At the DFT-LDA level, BaZnBiH (No. 156) shows a volume per atom of 22.8 Å³ per atom.

According to r2SCAN meta-GGA, Ga4NP3 (No. 38) has a volume per atom of 17.9 Å³ per atom.

At the DFT (PBEsol) level, Ca2RuZn6 (No. 164) shows a volume per atom of 17.5 Å³ per atom.

In experiments on unstrained Ti6O (P-31m), the volume is 15.43 Å³/atom (diffraction). At the PET-OMat-S (machine-learned potential) level, Ti6O (No. 162) (+2.4% uniaxial strain along [0001]) shows a volume per atom of 15.5 Å³ per atom.

At the SevenNet-l3i5+D3(BJ) (machine-learned potential) level, Al4NP3 (No. 115) shows a volume per atom of 16.8 Å³ per atom.

At the HSE06 hybrid DFT level, CuHg2GaTe2S2 (No. 1) shows a volume per atom of 26.3 Å³ per atom.

At the MACE-MPA-0 (machine-learned potential) level, Ta2Si3C5 (No. 156) shows a volume per atom of 12.1 Å³ per atom.

At the AM05 level, Sr2CdO3 (No. 139) (at 16 GPa) shows a volume per atom of 13.9 Å³ per atom.

At the r2SCAN meta-GGA level, Ni4Zn3Al (I4/mmm) shows a volume per atom of 11.6 Å³ per atom.

At the PET-OMat-S (machine-learned potential) level, Cu2Au (No. 71) shows a volume per atom of 13.9 Å³ per atom.

According to DFT (PBEsol), CaRu2GeAs (No. 107) (+0.5% biaxial strain in the (100) plane) has a volume per atom of 17.8 Å³ per atom.

At the N12 level, In2CoNiSb2 (No. 160) (+0.5% biaxial strain in the (10-10) plane) shows a volume per atom of 19.2 Å³ per atom.

According to revTPSS, GaAl3Sb3As (No. 25) (-0.75% biaxial strain in the (100) plane) has a volume per atom of 27.4 Å³ per atom.

According to r2SCAN meta-GGA, Ti2Ru4RhAl3 (No. 99) has a volume per atom of 13.8 Å³ per atom.

In experiments on unstrained TaRh3 (Pm-3m), the volume is 14.38 Å³/atom (diffraction). At the r2SCAN meta-GGA level, L12 TaRh3 (-2.4% uniaxial strain along [110]) shows a volume per atom of 14.2 Å³ per atom.

According to DFT (PBEsol), La2SSeH2 (P-3m1) has a volume per atom of 18.1 Å³ per atom.